First-principles data

1. BaSrRuTiO6 (space group P4/nmm): DFT-HSE06 net magnetization 0.2 μB per atom
2. HfZrO4 (space group P-4m2): DFT (LDA) volume 11 A^3/atom
3. lithium gallium oxide (space group P4/mmm), -1.6% uniaxial strain along [001]: DFT (LDA) unit cell dimension a 2.922 Å, length of lattice vector c 3.709 Å, calculated density 5.697 g cm⁻³, average nearest-neighbor distance ⟨d_NN⟩ 1.855 Å, shortest center-to-vertex distance in the Li coordination polyhedron 1.855 Å, first-shell Li bond distance (max.) 2.066 Å [measured: unstrained LiGaO2 (orthorhombic, point group mm2, Pna21): density 4.187 g/cm³ (single crystal)]
4. WNbO4 (space group Cmmm), +6.75% shear strain between [001] and [100]: DFT-PBEsol average nearest-neighbor distance ⟨d_NN⟩ 1.994 Å, shortest center-to-vertex distance in the O coordination polyhedron 1.961 Å, first-shell O bond distance (max.) 2.092 Å
5. Ni3Pd2Co3 (space group Pm): EAM (force field) bulk modulus 160 GPa
6. InCuF2Cl2 (space group P4mm): DFT (LDA) E_form -1.4 eV per atom
7. YTiO3 (space group Pm-3m), on the lattice of YAlO3: TPSS electronic DOS in a window of about ±0.2 eV centered on the Fermi energy 0.310 states/eV per atom
8. BiSbSe2Te (space group P2/m): r2SCAN+D3(BJ) calculated band gap 0.7 eV [measured: BiSbSe2Te (tetradymite solid solution, R-3m): band gap 0.3 eV (77 K, scanning tunneling spectroscopy)]
9. ordered Hf0.5Zr0.5N (space group P4/nmm), +2% biaxial strain in the (001) plane, other dimensions held: DFT-PBE average nearest-neighbor distance ⟨d_NN⟩ 2.262 Å, shortest center-to-vertex distance in the Hf coordination polyhedron 2.239 Å, first-shell Hf bond distance (max.) 2.328 Å
10. Ti2InKO6 (space group P4/mmm), at 5 GPa: PET-MAD-S 1.6 (machine-learned potential) volume 11 A^3/atom
11. cubic PZO (space group Pm-3m): DFT-PBE (remark: doubtful) m_h* (harmonic average over directions) 1.594 m_0
12. FeMoCa2Si2 (space group P-4m2), at 3 GPa: SevenNet-0 (machine-learned potential) volume 19 A^3/atom
13. Co3NiSi8 (space group R-3m), -3% biaxial strain in the (0001) plane: WC electronic DOS in a window of about ±0.4 eV centered on the Fermi energy 0.257 states/eV per atom
14. ordered Ge0.75Si0.25 (space group R3m), +2.4% biaxial strain in the (11-20) plane: Tersoff (force field) lowest Γ-point phonon frequency excluding acoustic modes (imaginary reported as negative) 119.3 cm-1
15. Sc2BeP2S (space group P-6m2): PET-MAD-S 1.6+D3(BJ) (machine-learned potential) volume 21 A^3/atom
16. NbLi5O5 (space group C2/m): DFT-PBEsol avg. NN distance at the Nb site (6 neighbors) 1.985 Å